Simulation summary

GGA-PBE predicts that PtCu3Al8 [C2, no. 5] has a cell volume per atom of 15 Å³ per atom.
GGA-PBE predicts that HfSi3O8 [C2, no. 5] (under uniaxial strain of -1.6% in the [001] direction) has a lattice constant a of 7.541 Å, a cell length b of 7.689 Å, a unit-cell parameter c of 7.482 Å, a ρ of 2.991 g/cc, an avg. NN distance rNN of 1.653 Å and a shortest Hf nearest-neighbour distance of 1.938 Å.
r2SCAN meta-GGA gives Zr2WSiO8 [R3m, no. 160] (under uniaxial strain of +2.25% in the [0001] direction) a mean lateral strain ε_lat of -1.042 %.
GGA-PBEsol predicts that MnFe3B4 [Pm, no. 6] (-2% (001) biaxial strain) has a density of states within about 0.2 eV of the Fermi energy of 0.617 states/eV per atom, a spin polarization near EF of -67.43 %, a largest local spin magnetic moment μ_spin of 1.576 Bohr magnetons, an E(ε) − E(0) of 10.03 meV atom⁻¹ and an average of the two in-plane principal stresses (tension taken as positive) of -10.00 GPa.
GGA-PBE predicts that WGe2 [I4/mmm, no. 139] (+3% shear deformation between [100] and [001]) has a density of states within about 0.2 eV of the Fermi energy of 0.273 states/eV per atom, an average electron speed at the Fermi level of 4.738 10⁵ m/s, an E(ε) − E(0) of 5.893 meV atom⁻¹ and a shear stress component of 4.137 GPa.
GGA-PBE gives K2LaAlTe4 [C2/m] (remark: without LO-TO splitting) a highest optical phonon frequency at Γ of 236 cm^-1.
GGA-PBE predicts that Sn2ScTaO6 [Amm2, no. 38] has an effective mass of electrons of 0.40 mₑ.
PBE+D3(BJ) gives CdGeS2 [I4/mcm] a DOS at the Fermi level of 0.357 states/eV per atom.
GLLB-SC gives Mg2ZnO3 [Immm, no. 71] (+4.5% (001) biaxial strain) an effective mass of electrons of 0.34 mₑ.
GGA-PBEsol predicts that ErNbO4 [I-4m2, no. 119] has a density of states within about 0.2 eV of the Fermi energy of 1.069 states/eV per atom, a spin polarization near EF of -100 % and a largest local spin magnetic moment μ_spin of 2.858 Bohr magnetons.
PBE+D3(BJ) predicts that In3TeSeS [Cm, no. 8] (+2% (100) biaxial strain) has a longest S bond length in the first coordination shell of 2.598 Å and a strain perpendicular to the (100) plane of -1.070 %.
rev-vdW-DF2 predicts that epsilon-MoO3 has a minimum distance from Mo to any other atom of 1.684 Å.
r²SCAN+rVV10 gives bcc In a density of states within about 0.2 eV of the Fermi energy of 0.434 states/eV per atom, an elastic constant C11 of 39.95 GPa, an elastic constant C12 of 45.30 GPa and an elastic constant C44 of 7.88 GPa.
GLLB-SC predicts that NaLiNb2O6 [R3] (-2.4% biaxial strain in the (0001) plane) has a hole conductivity effective mass (directional harmonic mean) of 3.037 mₑ.
GGA-PBEsol gives InB2P3 [Imm2, no. 44] a cell volume per atom of 15 Å³ per atom.
PET-OMat-S (machine-learned potential) gives Cd2CrGe2 [Imm2, no. 44] a cell volume per atom of 22 Å³ per atom.
GGA-PBE predicts that a free-standing 2D crystal of NiO (keeping the SnO lattice) has a magnetic moment per atom of 0.6 Bohr magnetons per atom.
MS2 gives CdGeP2 [P-4m2, no. 115] (pressurized to 2 GPa) a cell volume per atom of 22 Å³ per atom. Experimentally, CdGeP2 (I-42d) at ambient pressure has a volume of 22.15 Å³/atom (diffraction).
MACE-MPA-0+D3(BJ) (machine-learned potential) predicts that As2Sb2Se3Te3 [Cm, no. 8] (pressurized to 4.5 GPa) has a cell volume per atom of 25 Å³ per atom.
PBE+D3(BJ) gives Al5As2Sb3 [I-4m2] (+1.5% biaxial strain in the (001) plane, other dimensions held) (remark: without LO-TO splitting) a highest optical phonon frequency at Γ of 349 cm^-1.
HSE06@PBE gives GaAlAs2 [P3m1, no. 156] a calculated electronic band gap of 1.3 eV.
r2SCAN meta-GGA gives Rb2LiFeF6 [P-3m1, no. 164] a largest local spin magnetic moment μ_spin of 4.235 Bohr magnetons.
PBE+D3(BJ) predicts that CuAlI3Br [Cm, no. 8] (pressurized to 0.5 GPa) has a lattice constant a of 12.97 Å, a cell length b of 3.878 Å, a unit-cell parameter c of 6.947 Å, a ρ of 5.325 g/cc, an avg. NN distance rNN of 2.652 Å and a longest Cu bond length in the first coordination shell of 2.824 Å.
GGA-PBEsol gives B2 TiCu a magnetic moment per atom of 0.4 Bohr magnetons per atom.